Computed values

LDA predicts that TaVSi₂ (P2/m, #10) (remark: doubtful: it includes the strain energy of another functional's geometry) has a formation energy per atom of -0.32 eV/atom.
SCAN predicts that MgTiO3 (C2/m) (remark: doubtful: it includes the strain energy of another functional's geometry) has a formation energy per atom of -3.25 eV/atom. Measurements on MgTiO3 (R-3) find a formation enthalpy of -1572 kJ/mol, or -3.258 eV/atom (powder, 298 K, quoted from thermochemical tables).
PET-OMAD-S (machine-learned potential) predicts that MgZnC2N4 (R-3m) (1 + 1 superlattice) has a formation energy per atom of -0.38 eV/atom.
rev-vdW-DF2 gives tin diselenide (Fd-3m, #227) a formation energy per atom of -0.35 eV/atom. In the lab, SnSe2 (P-3m1) shows a formation enthalpy of -124.7 kJ/mol (298 K).
RPA@PBEsol gives Co₂NiAl₃ (P4/mmm, #123) (remark: doubtful: it includes the strain energy of another functional's geometry) a formation energy per atom of -0.52 eV/atom.
GGA-PBEsol predicts that HgMg₃S₂Te₂ (P3m1, #156) has a formation energy per atom of -0.86 eV/atom.
HSE predicts that In₂GaAlSbAs₃ (P1, #1) has a formation energy per atom of -0.38 eV/atom.
HSE predicts that SrIrNiP₂ (I-4m2, #119) has a formation energy per atom of -0.81 eV/atom.
r2SCAN+rVV10 gives KNa₄CuO₂Se (P4/mmm, #123) a formation energy per atom of -1.25 eV/atom.
r²SCAN gives Li₂Au₂SnPbO₄ (C2, #5) a formation energy per atom of -1.10 eV/atom.
MACE-MPA-0 (machine-learned potential) predicts that Sc₃Rh₂Zn (P4/mmm, #123) has a formation energy per atom of -0.80 eV/atom.
HSE predicts that A15 V₃Au (remark: doubtful: it includes the strain energy of another functional's geometry) has a formation energy per atom of -0.04 eV/atom.
HSE gives Zn2Pb2SeS3 (Pm) a formation energy per atom of -0.69 eV/atom.
GGA-PBEsol predicts that Ba₂MgAl₂As₄ (C2/m, #12) has a formation energy per atom of -0.82 eV/atom.
PET-MAD-S 1.6 (machine-learned potential) gives Zr₂AgGa (P4/mmm, #123) a formation energy per atom of -0.29 eV/atom.
r²SCAN predicts that Na₂H₂Cl₃F (Pm, #6) has a formation energy per atom of -1.58 eV/atom.